First-principles data

Formula  Symmetry  observed  Functional  Result
K2Ca(SO4)2·H2O  P21/m  -  r2SCAN meta-GGA  net magnetization 0.00 μB/atom
CuGe2P3  No. 9  -  HSE06+D3  net magnetization 0.00 μB/atom
orthorhombic CaCl2  No. 58  volume 28.09 Å³/atom (diffraction)  r2SCAN meta-GGA  volume per atom 28.1 Å³/atom
LiAlC  No. 62  -  HSE06 hybrid DFT  theoretical bandgap energy 1.66 eV
matlockite (PbClF)  No. 129  formation enthalpy -534.7 kJ/mol (298 K)  r2SCAN+rVV10  heat of formation -2.09 eV/atom
zinc blende GeSi  -  -  r2SCAN meta-GGA  net magnetization 0.00 μB/atom
TaNi4  No. 87  -  DFT (PBE)  volume per atom 12.1 Å³/atom
Ca2InS3  No. 139  -  r2SCAN+rVV10  ratio of the second-largest to the largest principal plasma energy 1
CsAlGeS4  No. 82  -  r2SCAN+rVV10  volume per atom 28.1 Å³/atom
Cu2MgThSe4  No. 164  -  r2SCAN meta-GGA  net magnetization 0.00 μB/atom
Rh2O3(II)-type Al2O3  -  Al2O3 (α, R-3c): band gap 8.7 eV (single crystal)  DFT (PBEsol)  theoretical minimum vertical gap between the valence and conduction bands 5.50 eV
KIn2AlF6  R-3  -  a learned potential, harmonic, on a structure that the potential relaxed and DFT didn't  lowest Γ-point optical phonon frequency from a machine-learned potential (negative if imaginary) 54 cm⁻¹; highest zone-centre mode wavenumber from an ML force field neglecting LO/TO splitting 588 cm⁻¹; phonon ω_min over cell-doubling q (ML potential, < 0 if imaginary) 31 cm⁻¹; imaginary soft-mode frequency from an ML potential (most negative value, 0 if none) 0 cm⁻¹; maximum phonon frequency (machine-learning potential) 656 cm⁻¹; average phonon frequency from a machine-learning interatomic potential 235 cm⁻¹
tetragonal LiYO2  I41/amd  -  r2SCAN+rVV10  heat of formation -3.18 eV/atom
La3AgGeO7  No. 173  -  r2SCAN meta-GGA  theoretical bandgap energy 3.01 eV
beta1-NiZn  P4/mmm  -  anisotropic Eliashberg theory in PBEsol  superconducting transition temperature from anisotropic Eliashberg theory 0.0 K
ScGaHfS5  No. 164  -  r2SCAN+rVV10  density 4.30 g/cm³; cohesive energy per atom 5.26 eV/atom